DFT results

Q: What does DFT (r2SCAN) give for TiCaO3 in R-3, #148?
A: The atomic volume is 12.1 Å3/atom.
In experiments on TiCaO3 (Pnma), the volume is 11.18 Å³/atom (298 K, diffraction).

Q: What does r2SCAN+rVV10 give for Bi6Rh6NiMg4 in Im-3m, #229?
A: The atomic volume is 19.1 Å3/atom.

Task: estimate the DFT (r2SCAN) result for the (001) face of Sc5Lu5CaSiO18 in Cm, #8 (remark: may be polar).
Answer: surface energy γ 1.14 J m-2

Q: What does DFT (r2SCAN) give for VTaSi in Pnma, #62?
A: The volumetric mass density is 9.94 g cm⁻³, the energy of cohesion is 6.45 eV atom⁻¹ and the electronic DOS g(EF) is 0.364 per eV per atom.

Q: What does DFT (r2SCAN) give for Fe4CoGeAs3 in Cm?
A: The atomic volume is 15.3 Å3/atom.

Q: What does r2SCAN+rVV10 give for SnIrAs in Pmn2_1, #31?
A: The volumetric mass density is 11.15 g cm⁻³, the ΔE vs. competing phases is 76 meV per atom and the energy of cohesion is 5.07 eV atom⁻¹.

Q: What does DFT (r2SCAN) give for BaFeNiCuGe2 in P-6m2?
A: The K0 is 83 GPa.

Q: What does DFT (r2SCAN) give for CdTa3P2S2 in P-3m1, #164?
A: The net spin moment is 0.00 μB per atom.

Q: What does the study of adsorption in HSE06 (starting from r2SCAN+rVV10's structures) give for the (100) face of In2CdGeP4 in I-4, #82?
A: The Ead of H using HSE06 is -0.57 eV.

Task: estimate the DFT (r2SCAN) result for Co4Ti3Sb3 in Imm2, #44.
Answer: maximum local magnetic moment 1.50 Bohr magnetons, saturation magnetization 0.22 T, magnitude of the spin polarization at the Fermi level 100 % and ferromagnetic stabilization energy relative to the lowest competing magnetic order 19 meV per magnetic atom

Task: estimate the r2SCAN+rVV10 result for MoTa2BSb in Cmcm, #63.
Answer: volumetric mass density 11.82 g cm⁻³, energy of cohesion 6.70 eV atom⁻¹ and electronic DOS g(EF) 0.338 per eV per atom

Q: What does DFT (r2SCAN) give for the (0001) face of Au4Ta5C3 in P-3m1, #164?
A: The molecular H2O adsorption energy (DFT, r2SCAN) is -0.32 eV.

Task: estimate the DFT (r2SCAN) result for ZrMg3Ca6Li2S12 in C2/m, #12.
Answer: formation energy per atom -2.05 eV atom⁻¹

Q: What does DFT (r2SCAN) give for layered LiCoO2 in R-3m?
A: The G is 102 GPa and the Young's modulus is 254 GPa.
Experiment gives it a shear modulus of 80 GPa (pulse-echo ultrasound) and a Young's modulus of 191 GPa (nanoindentation).

Task: estimate the DFT (r2SCAN) result for TcW8Si in P4/nmm, #129.
Answer: atomic volume 15.4 Å3/atom

Q: What does DFT (r2SCAN) give for CeNaGe2N4 in I-4, #82?
A: The K0 is 125 GPa.

Q: What does hybrid DFT (HSE06) give for MgAs2O6 in P-31m, #162?
A: The computed Eg is 5.34 eV.

Task: estimate the DFT (r2SCAN) result for the (011) face of La4GeS2 in Cmcm, #63.
Answer: E_vac − EF 2.60 eV

Task: estimate the DFT (r2SCAN) result for InCo2Zr2 in P4/mbm, #127.
Answer: maximum local magnetic moment 1.40 Bohr magnetons, saturation magnetization 0.00 T, magnitude of the spin polarization at the Fermi level 0.00 % and ferromagnetic stabilization energy relative to the lowest competing magnetic order -32 meV per magnetic atom

Q: What does DFT (r2SCAN) give for ErRe2 in P63/mmc?
A: The elongation of the crystal's equilibrium form is 1.04, the particle flatness (Wulff model) is 1, the largest {hkl} Wulff area fraction is 30 %, the Wulff-shape surface energy Σγ_hkl A_hkl/ΣA_hkl is 2.48 J m-2 and the equilibrium morphology sphericity is 0.97.

Q: What does r2SCAN+U give for Cs16Li16Co7O28(BO3)F in P1 (remark: the magnetic order is undecided)?
A: The net spin moment is 0.07 μB per atom.

Task: estimate the DFT (r2SCAN) result for the (0001) face of NiNb in R-3m, #166.
Answer: surface energy γ 2.30 J m-2

Q: What does r2SCANh give for Ag2BaSiO4 in I222, #23?
A: The atomic volume is 14.6 Å3/atom.

Task: estimate the r2SCAN+rVV10 result for ScGe2 in Cmcm.
Answer: computed Eg 0.00 eV
When ScGe2 (Cmcm) is measured, the band gap is 0 eV (a metal, no gap).

Task: estimate the DFT (r2SCAN) result for ε-InNi in P6/mmm, #191.
Answer: K0 118 GPa

Task: estimate the r2SCAN+rVV10 result for Na4B3H12Br in P2/c, #13.
Answer: atomic volume 10.4 Å3/atom

Task: estimate the DFT (r2SCAN) result for Zr9Ti3C11 in Cm.
Answer: computed Eg 0.00 eV

Task: estimate the PBE0 result for PtMg7Ca24O32 in Fmmm, #69.
Answer: formation energy per atom -2.80 eV atom⁻¹

Task: estimate the DFT (r2SCAN) result for the (01-11) face of AgCuPd4 in P-3m1, #164.
Answer: E_vac − EF 4.90 eV

Q: What does r2SCAN+rVV10 give for Bi2Y4O in I4/mmm, #139?
A: The atomic volume is 25.1 Å3/atom.

Q: What does DFT (r2SCAN) give for Ga2Ta3C2 in P-3m1, #164?
A: The volumetric mass density is 11.84 g cm⁻³, the energy of cohesion is 6.93 eV atom⁻¹ and the electronic DOS g(EF) is 0.249 per eV per atom.

Task: estimate the r2SCAN+rVV10 result for Nb2CSe2 in P6_3mc, #186.
Answer: volumetric mass density 6.87 g cm⁻³, ΔE vs. competing phases 45 meV per atom, energy of cohesion 6.22 eV atom⁻¹ and electronic DOS g(EF) 0.14 per eV per atom